Computed values

| crystal | symmetry | system | expt. | theory | remark | result |
|---|---|---|---|---|---|---|
| L12 Pd3Fe | Pm-3m | iron-site nickel, 12.5% Ni-doped | - | MS-PBEl | - | near-Fermi-level density of states (DOS, window half-width ≈ 0.4 eV) 0.838 states/eV per atom; spin polarization near E_F -40.45 %; total spin moment m_s of the cell 32.49 Bohr magnetons; highest spin magnetic moment among all atomic sites 3.436 Bohr magnetons |
| NbZrN | P4/nmm | (100) slab, 8.2-Å-thick slab | - | r2SCAN+rVV10 | - | surface energy 2.69 J m⁻² |
| InAuLu | P31m | gold-site gallium (next to 3 In and 6 Lu), 1 of 9 replaced | - | r2SCAN | doubtful | substitution energy 0.92 eV |
| Cd2KF5 | Immm | (100) slab, 8.7-Å-thick slab | - | HSE06 | - | electron affinity 2.83 eV |
| IrNiCuS4 | Imma | - | - | r2SCAN | - | unit cell dimension a 6.811 Å; b-axis lattice constant 6.952 Å; unit-cell edge length c 9.654 Å |
| Pd5Cu2Sb | Fmmm | Bi substituting for Sb, 1 in 4 | - | LDA | - | near-Fermi-level density of states (DOS, window half-width ≈ 0.4 eV) 0.534 states/eV per atom |
| Be2Si2PAs3 | C2 | arsenic-site germanium (site 1 of 2), 6.67% Ge-doped | - | HSE06 | - | calculated widest band gap in the vicinity of the Fermi level 1.154 eV; calculated occupied-unoccupied gap 0.000 eV |
| BaSrAgBi | F-43m | - | - | r2SCAN+SOC | doubtful: it includes the strain energy of another functional's geometry | heat of formation -0.74 eV per atom |
| FeZnPO5 | P-1 | neutral vacancy on the iron sublattice (site 1 of 2), cell size N_atoms = 32 | - | PBEsol+DMFT | - | long-time d-shell moment in the paramagnet (maximum over sites) 3.887 Bohr magnetons; max. d-shell μ_inst 3.991 Bohr magnetons |
| OsBaO3 | Pm-3m | osmium-site antimony, 1 of 7 replaced | - | HISS | - | total spin moment m_s of the cell 13 Bohr magnetons; highest spin magnetic moment among all atomic sites 1.281 Bohr magnetons |
| nickel monosilicide (NiSi) | C2/m | - | NiSi (Pnma): volume 12.10 Å³/atom (diffraction) | PBEsol | - | volume 11.8 Å3/atom |
| Mn5Si3-type Y5Si3 | - | yttrium-site potassium (15-fold site), 1 of 20 replaced | - | r2SCAN | - | near-Fermi-level density of states (DOS, window half-width ≈ 0.4 eV) 0.568 states/eV per atom |